At the derived from diffusion Monte Carlo on cohesion (with LDA's fixed nodes) and from the RPA on formation and cohesion (on r2SCAN's orbitals) level, orthorhombic MgSiN2 in Pna21 shows a RPA underestimation of the cohesive energy of 0.18 eV/atom.
According to r2SCAN+rVV10, the (210) monoclinic Ga2Cu2Te3Se surface in C2 has a surface energy σ of 0.55 J/m2.
According to AMSET (on r2SCAN's bands), hexagonal Ta2Ba4O9 in P6_3/m has a μn in the cell of 8.7 cm² V⁻¹ s⁻¹ and a hole mobility (μh) of the cell's absorber of 0.9 cm² V⁻¹ s⁻¹.
At the r2SCAN level, tetragonal Cu6Ba2P5 in I4/mmm shows a ρ of 5.77 g/cm3, an E_hull (compound itself excluded from the hull) of 30 meV atom⁻¹, an E_coh of 3.94 eV/atom and an electronic DOS g(EF) of 0.45 per eV per atom.
At the r2SCAN+U level, orthorhombic Ni2LiO4 in Imma shows a mean atomic volume of 9.2 Å³/atom.
According to HSE06, rock-salt CaS in Fm-3m has a computed band gap of 3.38 eV. Experimentally, CaS (Fm-3m) has a band gap of 4.4 eV (indirect).
At the r2SCAN level, Sc6MnAs2 in P-62m shows a magnetic moment of 0.17 μB/atom.
At the r2SCAN level, the (100) face of hydrophilite (CaCl2) (remark: perhaps lowered by a distortion) shows a surface energy σ of 0.31 J/m2.
According to PBEsol with spin-orbit coupling, self-consistent, tetragonal AlNi5Fe2 in P4/mmm has a self-consistent PBEsol magnetocrystalline anisotropy constant K of -0.50 MJ/m³ and a magnetic anisotropy energy (MAE) per magnetic atom from self-consistent PBEsol calculations of -0.046 meV.
According to r2SCAN+rVV10, tetragonal Be2TeSe in I-42d has an incompressibility of 70 GPa.
According to r2SCAN, C15 BiAu2 has a mean atomic volume of 21.5 Å³/atom. Experimentally, it has a volume of 20.87 Å³/atom (diffraction).
At the LDA level, hexagonal Cu5Ca in P6/mmm (compare: elements) shows a volume V calculated within the local density approximation (LDA) of 13.87 Å³/atom and an energy of formation ΔEf (DFT-LDA) of -0.120 eV/atom.
At the HSE06 level, sodalite-type Al6Sr4O12S shows a computed direct band gap of 4.45 eV.
According to r2SCAN+U, popovite (Cu5O10As2) has a maximum local moment m_max of 0.70 μB, a spontaneous magnetization of 0.00 T and an energy change from FM to the most stable non-FM ordering of -12 meV per magnetic atom.
At the r2SCAN level, the (111) surface of Mn2Al3Si2 in Cm shows a surface energy σ of 1.32 J/m2.
At the r2SCAN+U level, the (22-1) CrNaSi2O6 pyroxene surface shows a surface energy σ of 1.28 J/m2.
At the r2SCAN level, Pr2CoC in Cmcm (remark: 4f levels left out) shows a computed band gap of 0.00 eV.
At the r2SCAN level, the (10-10) hexagonal Ba2SrC3O9 surface in P6_3mc shows a surface energy σ of 0.63 J/m2.
According to r2SCAN, LiCaBi in Pnma has a ρ of 5.45 g/cm3, an E_hull (compound itself excluded from the hull) of -80 meV atom⁻¹ and an E_coh of 2.95 eV/atom.
According to r2SCAN, tetragonal CoFeMn6 in P4/mmm has a formation energy from the elements of -0.03 eV/atom.
According to HSE06, Li4(OH)3Br in P21/m has a computed band gap of 6.19 eV.
At the r2SCAN level, orthorhombic AlLiSe2 in Pna2_1 shows a mean atomic volume of 23.3 Å³/atom.
According to the RPA on the spins' coupling (on r2SCAN+U's orbitals), rhombohedral PtNiF6 in R-3 (remark: too small to rank the orders) has an E_AFM − EFM (RPA) of 0.0 meV per magnetic atom.
According to r2SCAN, the (10-10) surface of TaMoCo6 in P-6m2 has a surface energy σ of 2.57 J/m2.
At the r2SCAN+DMFT at 600 K with a fixed double counting, paramagnetic level, kagome Sn2Fe3 shows a paramagnetic DMFT band gap of 0.0 eV, an equal-time local moment from DMFT of 2.232 μB and a long-time local moment from DMFT of 1.58 μB.
At the r2SCAN level, hexagonal FeGe in P6/mmm (remark: the magnetic order is undecided) shows a maximum local moment m_max of 2.34 μB, a spontaneous magnetization of 0.00 T, a magnitude of the spin polarization at the Fermi level of 0.00 % and an energy change from FM to the most stable non-FM ordering of -0.6 meV per magnetic atom. Measurements on it find an ordered moment of 1.6 μB (single crystal, for Fe, 4.2 K, single-crystal neutron diffraction). Measurements on FeGe (cubic B20, P213) find a saturation moment per atom of 0.5 μB.
At the HSE06+D3 level, orthorhombic BiSbSe3 in Pnma shows a mean atomic volume of 26.0 Å³/atom.
At the r2SCAN level, the (401) monoclinic Ba2O3H2 surface in C2/m shows a surface energy σ of 0.43 J/m2.
According to r2SCAN, LaWN3 in R3c has a magnetic moment of 0.00 μB/atom.
At the r2SCAN+rVV10 level, rhombohedral Ge3Te4 in R-3m shows a computed band gap of 0.00 eV.
According to r2SCAN, NiAs-type NiBi in P63/mmc has a magnetic moment of 0.00 μB/atom.
According to r2SCAN, the (001) monoclinic MoCa2O5 surface in C2 has a surface energy σ of 0.63 J/m2.